Task: estimate the PBE+D3 result for bismuth antimonide (P2_1/m, #11) (ε = -3% along [001], all other strain components zero) (remark: doubtful).
Answer: E_strain 10.33 meV/atom

Task: estimate the PW91 result for wurtzite zinc(II) sulfide (P6_3mc, #186) (under uniaxial strain of +2.4% in the [11-20] direction) (remark: without LO-TO splitting).
Answer: ω_max(Γ) 323 1/cm
In experiments on unstrained ZnS (F-43m), the highest zone-centre phonon is 276.9 cm⁻¹ (inelastic neutron scattering at room temperature).

Q: What does PET-OMat-S (machine-learned potential) give for BaLa2ZrO6 (P21/c) (-1% uniaxial strain along [010])?
A: The average volume per atom is 17.5 Å^3/atom.

Task: estimate the PET-OMat-S (machine-learned potential) result for fluorite-type CoSi2 (Fm-3m) (at 12 GPa) (remark: without LO-TO splitting).
Answer: ω_max(Γ) 367 1/cm

Q: What does LDA give for YScInN3 (Cm)?
A: The harmonic mean of the directional hole effective masses is 0.446 m0.

Task: estimate the PBE result for WZ gallium(III) arsenide (remark: without LO-TO splitting).
Answer: ω_max(Γ) 254 1/cm
In the lab, GaAs (P63mc) shows a highest zone-centre phonon of 267 cm⁻¹ (nanostructure, Raman scattering at room temperature).

Q: What does CHGNet 0.3.0 (machine-learned potential) give for 4H-BaRuO3 (P63/mmc) (+1% biaxial strain in the (0001) plane)?
A: The average volume per atom is 14.2 Å^3/atom.
In experiments on unstrained BaRuO3 (R-3m), the volume is 13.78 Å³/atom (diffraction).

Task: estimate the PBEsol result for ordered ZnSn0.5Ge0.5O3 (R3, #146) (remark: doubtful: it includes the strain energy of another functional's geometry).
Answer: formation enthalpy -1.59 eV atom⁻¹

Task: estimate the LDA result for Ge5C7 (Cm).
Answer: DOS within ~0.4 eV of EF 0.179 states/eV per atom

Task: estimate the PBE result for Ge2 Hf1 O6 Sn1 (P4/m, #83) (remark: doubtful).
Answer: harmonic mean of the directional hole effective masses 6.223 m0

Task: estimate the PBE result for LuBiAl2O6 (R3) (+1.2% biaxial strain in the (0001) plane).
Answer: average volume per atom 11.1 Å^3/atom

Q: What does r2SCAN give for C1 Hg1 O1 Sn1 (R3m, #160) (remark: without LO-TO splitting)?
A: The ω_max(Γ) is 600 1/cm.

Task: estimate the PET-OMat-S (machine-learned potential) result for C1 Hf1 Si1 V1 (R3m, #160).
Answer: lowest zone-center optical phonon frequency (negative if imaginary) 151.3 1/cm

Q: What does PBEsol give for Ca1 Ga8 Sc1 (C2/m, #12) (+2.25% shear, axes [001] and [010])?
A: The E_strain is 0.652 meV/atom and the tangential stress is 0.484 GPa.

Q: What does revPBE+D3 give for Cd2 Mg1 Se1 Te2 (P3m1, #156)?
A: The elastic tensor component C13 is 32.76 GPa, the elastic tensor component C33 is 61.92 GPa, the elastic tensor component C44 is 8.47 GPa, the Poisson's ratio (Voigt–Reuss–Hill average) is 0.392, the longitudinal sound speed in the polycrystalline material is 3.324 km s⁻¹ and the polycrystalline transverse sound velocity is 1.402 km s⁻¹.

Q: What does PET-MAD-S 1.6 (machine-learned potential) give for Ga3AlN4 (P3m1) (+1% biaxial strain in the (0001) plane)?
A: The average volume per atom is 11.3 Å^3/atom.

Task: estimate the PET-MAD-S 1.6 (machine-learned potential) result for ordered BaZr0.5Ti0.5O3 (Amm2, #38) (under uniaxial strain of +0.5% in the [100] direction).
Answer: E_strain 0.239 meV/atom and uniaxial stress σ (positive in tension) 1.130 GPa

Task: estimate the PBEsol result for Al2 C1 N1 Ti4 (P-3m1, #164) (remark: doubtful: it includes the strain energy of another functional's geometry).
Answer: formation enthalpy -1.02 eV atom⁻¹

Q: What does LDA give for ordered Sn0.5Ge0.5Se2 (P2_1/c, #14) (under uniaxial strain of +1.6% in the [010] direction)?
A: The E_strain is 0.198 meV/atom and the uniaxial stress σ (positive in tension) is 0.252 GPa.

Task: estimate the WC result for ordered W0.5Mo0.5Te2 (P-6m2, #187).
Answer: calculated band gap 0.58 eV

Task: estimate the PBEsol result for PtCoO2 delafossite (at 4.5 GPa).
Answer: a-axis lattice constant 2.788 Å, lattice parameter c 17.68 Å, density ρ 11.97 g/cm³, mean nearest-neighbour (NN) spacing 1.903 Å, distance from cobalt to the closest atom in its first coordination shell 1.877 Å and distance from Co to its farthest first-shell neighbor 1.877 Å
Measurements on PtCoO2 (delafossite, R-3m) at ambient pressure find a = 2.823, c = 17.808 Å (hexagonal setting, powder XRD).

Q: What does MEAM (force field) give for Co1 Fe15 (Pm-3m, #221) (under uniaxial strain of +2% in the [001] direction)?
A: The average volume per atom is 11.8 Å^3/atom.

Q: What does Tersoff (force field) give for SiGe (R-3m) (+2% uniaxial strain along [11-20], other dimensions held)?
A: The E_strain is 4.418 meV/atom and the uniaxial stress σ (positive in tension) is 3.293 GPa.

Q: What does PBEsol give for C5 Ge1 Pb6 (Pmm2, #25)?
A: The formation enthalpy is 1.30 eV atom⁻¹.

Task: estimate the PBE+D3(BJ) result for Al1 B1 N1 P1 (P-6m2, #187).
Answer: calculated smallest direct gap 0.775 eV

Q: What does PBEsol give for ordered Sr0.5Ca0.5TiO3 (I-42m, #121) (+0.8% equibiaxial strain in (001))?
A: The relative change in the (001) interplanar spacing is -0.519 %.

Task: estimate the r2SCAN+rVV10 result for HfSeTe (P63mc).
Answer: density ρ 7.562 g/cm³, mean nearest-neighbour (NN) spacing 2.754 Å, a-axis lattice constant 3.773 Å, lattice parameter c 13.71 Å and average nearest-neighbor distance at the 6-coordinate Hf site 2.792 Å

Q: What does LDA give for cubic perovskite silver niobium oxide (remark: without LO-TO splitting)?
A: The ω_max(Γ) is 548 1/cm.

Q: What does PBEsol give for C3 Mo2 N4 Ti5 (Imm2, #44) (+3% equibiaxial strain in (100))?
A: The average volume per atom is 10.1 Å^3/atom.

Q: What does PET-OMat-S+D3(BJ) (machine-learned potential) give for ZrSiTe (P4/nmm) (-0.5% biaxial strain in the (100) plane)?
A: The average volume per atom is 20.1 Å^3/atom.
As measured, unstrained ZrSiTe (P4/nmm) has a volume of 21.66 Å³/atom (295 K, diffraction).

Q: What does PBEsol give for Ti3C2Ge MAX phase (+0.8% equibiaxial strain in (0001))?
A: The relative change in the (0001) interplanar spacing is -0.462 %.

Q: What does PET-OMAD-S (machine-learned potential) give for cubic barium titanium oxide (+1.5% shear, axes [110] and [001])?
A: The lowest zone-center optical phonon frequency (negative if imaginary) is -195.3 1/cm.